First-principles data

rhombohedral As₇K₃ [R3m, No. 160]
functional: DFT-HSE06
computed energy gap: 1.60 eV

rhombohedral Bi₂Cs₄Mg [R-3m, No. 166]
functional: r2SCAN+rVV10
computed energy gap: 0.59 eV

trigonal F₆PtTl₂ [P-3m1, No. 164]
functional: DFT-HSE06
computed energy gap: 4.36 eV

monoclinic P₄RuSi₂ [Cm, No. 8]
functional: DFT-r2SCAN
computed energy gap: 0.96 eV

orthorhombic P₃Rb₂ [Fmmm, No. 69]
functional: DD-r2SCANH with spin-orbit coupling
computed energy gap: 2.05 eV

hexagonal FLi₃O [P6₃/mmc, No. 194]
functional: DFT-HSE06
computed energy gap: 6.14 eV

HoScO2Br2 [P4mm]
functional: r2SCAN+rVV10
remark: 4f levels left out
computed energy gap: 3.85 eV

cubic Na₆O₉Se₂ [Fm-3m, No. 225]
functional: DFT-HSE06
computed energy gap: 3.31 eV

RbKNb2O6 [Cm]
functional: r2SCANh
computed energy gap: 3.70 eV

Ac2MgGeO6 [Fm-3m]
functional: DFT-HSE06
computed energy gap: 5.50 eV

rhombohedral Li₅O₃Tl [R3m, No. 160]
functional: r2SCANh
computed energy gap: 2.48 eV

tetragonal MgNiSi [P4₁22, No. 91], NM calculation
functional: DFT-r2SCAN
computed energy gap: 0.00 eV

trigonal BiCsO₈Se₂ [P-3, No. 147]
functional: DFT-HSE06
computed energy gap: 4.84 eV

hexagonal germanium oxide [P6₃mc, No. 186]
functional: DFT-HSE06
computed energy gap: 5.82 eV
observed: GeO2 (rutile, P42/mnm): band gap 4.6 eV

Na4Te2(CO3) [P-6m2]
functional: DFT-HSE06
computed energy gap: 1.68 eV

BaIrSbF [P4/nmm]
functional: DFT-r2SCAN
computed energy gap: 0.00 eV

monoclinic Ir₂O₉Sr₃ [C2, No. 5]
functional: DFT-r2SCAN
computed energy gap: 0.68 eV

tetragonal lutetium oxyselenide [I4/mmm, No. 139]
functional: DFT-HSE06
computed energy gap: 2.63 eV

LaPtO3 [P21/c]
functional: DFT-HSE06
computed energy gap: 2.52 eV

orthorhombic K₂Ni₃Te₄ [Fmmm, No. 69]
functional: DFT-PBE
computed energy gap: 0.06 eV

monoclinic Cd₃K₇O₈Rb₃ [Cm, No. 8]
functional: DFT-r2SCAN
computed energy gap: 1.51 eV

cubic thorium oxide [Fm-3m, No. 225]
functional: DFT-r2SCAN
computed energy gap: 4.91 eV
observed: band gap 5.75 eV

tetragonal HeO₂Si [P-4m2, No. 115]
functional: PBE0
computed energy gap: 8.35 eV

triclinic P₃RuSi [P-1, No. 2]
functional: DFT-HSE06
computed energy gap: 1.50 eV

hexagonal AgRbS [P-6m2, No. 187]
functional: DFT-HSE06
computed energy gap: 1.30 eV

orthorhombic C₃H₃S₂Cl [Cmcm, No. 63]
functional: r2SCAN+D4
computed energy gap: 1.73 eV

orthorhombic Br₂ClCsSr [Cmcm, No. 63]
functional: DFT-HSE06
computed energy gap: 5.98 eV

tetragonal Fe₄S₄Tl [I4/mmm, No. 139]
functional: DFT-HSE06
computed energy gap: 0.00 eV

monoclinic Be₂CrN₄Zn [Pc, No. 7]
functional: DFT-HSE06
computed energy gap: 2.14 eV

InNbO4 [Pnc2]
functional: DFT-HSE06
computed energy gap: 4.89 eV

monoclinic MgSiTe₃ [C2/m, No. 12]
functional: DFT-HSE06
computed energy gap: 1.32 eV

hexagonal Y2O2S [P-3m1]
functional: DD-RSH-CAM with spin-orbit coupling
computed energy gap: 4.85 eV
observed: band gap 4.8 eV